DFT results

- SnHg3Se2F6 in P-3m1, No. 164: HSE calculated direct gap Eg^dir 3.87 eV
- NaAsSe2 in Cc, No. 9: HSE calculated direct gap Eg^dir 1.77 eV [measured: NaAsSe2 (Pc): band gap = 1.75 eV (powder, optical absorption edge)]